Computed values

* KMgP (P4/nmm): RPBE formation enthalpy -0.6 eV/atom
* InN2Sc (R-3m): GW (G0W0@PBEsol) computed direct band gap 3.369 eV
* Al2AsP (P3m1): r²SCAN static dielectric constant κ 10
* HfSi (P63/mmc), at 6 GPa: GGA-PBE V/N 19 Å³ per atom; vs expt.: HfSi (Pnma) at ambient pressure: volume 16.97 Å³/atom (diffraction)
* AgCs6CuO2 (P-6m2), biaxial ε_∥ = -0.5%, (0001) plane: GGA-PBEsol m_e* 0.54 m₀
* cesium hexafluorovanadate(V) (P4_2/mcm): PBE+U V/N 21 Å³ per atom
* AlO6Sc3 (Cm): mBJ computed electronic band gap 4.9 eV
* BaN3Sn (Pm-3m), under 1.5 GPa: r²SCAN (remark: without LO-TO splitting) highest optical phonon frequency at Γ 661 1/cm
* MoW6 (R-3), biaxial ε_∥ = +4.5%, (0001) plane: MACE-MPA-0 (machine-learned potential) V/N 17 Å³ per atom
* AlGa3In4N8 (P3m1), -1.5% biaxial strain parallel to (11-20), zero out-of-plane strain: GGA-PBEsol E_strain 7.376 meV/atom, half-trace of the in-plane stress tensor (compression negative) -5.962 GPa
* anatase-type ZrO2 (I41/amd), -1% uniaxial strain along [001]: rigid-ion Morse (force field) E_strain 0.808 meV/atom, uniaxial tensile stress (negative in compression) -1.819 GPa
* Si3GeO8 (Pmmm): r2SCAN+rVV10 (remark: doubtful: it includes the strain energy of another functional's geometry) formation enthalpy -2.7 eV/atom
* CsAuC2N2 (R-3): GGA-PBE D_calc 3.354 g/cm3, average nearest-neighbour interatomic distance 1.656 Å, unit-cell edge length a 8.604 Å, length of lattice vector c 26.55 Å, average of the 6 shortest interatomic distances from the Cs site 3.277 Å
* CuSe3 (P4/mmm): PBE+D3(BJ) V/N 21 Å³ per atom
* α-trimagnesium diantimonide: GW (G0W0@PBE) computed electronic band gap 0.6 eV; vs expt.: band gap 0.82 eV (0 K)
* GePd4Si (C2/m): PET-OMat-S (machine-learned potential) (remark: doubtful) K_0 141 GPa
* Br3ClNa4 (Pm-3m), biaxial ε_∥ = +1%, (001) plane: DFT-LDA V/N 24 Å³ per atom
* HfO8Ti2Zr (Cmm2), under uniaxial strain of +1% in the [100] direction: GGA-PBEsol directionally averaged hole effective mass (harmonic mean) 2.621 m₀, E_strain 1.360 meV/atom, uniaxial tensile stress (negative in compression) 3.748 GPa
* Ga3InO6 (R32): HSE06@PBE computed electronic band gap 3.5 eV; vs expt.: (In0.25Ga0.75)2O3 (alloy): band gap 4.55 eV (PLD film)
* Mo3S8Ta (Imm2), biaxial ε_∥ = +3%, (010) plane: r2SCAN+D3(BJ) maximum first-shell bond length around molybdenum 2.436 Å, lattice strain perpendicular to the (010) planes -0.894 %
* Ge3Ni4Si (Pm): r²SCAN V/N 13 Å³ per atom
* Al2Mo (Fm-3m): rSCAN (remark: doubtful) largest on-site spin moment 1.820 μB
* ditantalum pentoxide (Pbam), biaxial ε_∥ = +1.2%, (010) plane: MACE-MPA-0 (machine-learned potential) (remark: doubtful: it relaxed to a cell whose proportions differ from the given one's by over 8%) E_strain 1.259 meV/atom, half-trace of the in-plane stress tensor (compression negative) 0.947 GPa
* CdMnSeTe (R3m), AFM, alternating (0001) planes: GGA-PBEsol largest on-site spin moment 4.276 μB, total energy relative to the ferromagnetically initialized calculation -14.10 meV per Mn atom
* PbSi5Sn2 (P-42m): SevenNet-0 (machine-learned potential) V/N 27 Å³ per atom
* BiCl3, sheet: PET-OMat-S (machine-learned potential) (remark: without LO-TO splitting) highest optical phonon frequency at Γ 242 1/cm
* InPtTl (F-43m): GGA-PBEsol V/N 23 Å³ per atom
* Ga6NP5 (C222), biaxial ε_∥ = +2.4%, (001) plane: PET-OMat-S (machine-learned potential) V/N 20 Å³ per atom
* W3ReO12 (Cm), at 5 GPa: GGA-PBEsol V/N 13 Å³ per atom
* Ge3Si5 (Cm): DFT-LDA lowest Γ-point phonon frequency excluding acoustic modes (imaginary reported as negative) 75.76 1/cm
* NaCl-type strontium monosulfide: GGA-PBE (remark: doubtful) computed electronic band gap 2.6 eV; vs expt.: band gap 4.1 eV
* cubic perovskite barium metatitanate, biaxial ε_∥ = +2%, (111) plane: GW (G0W0@PBEsol) computed direct band gap 2.982 eV; vs expt.: unstrained BaTiO3 (Pm-3m): band gap 3.41 eV (thermal gap from high-temperature equilibrium conductivity (above 600 C), conductivity minimum vs PO2)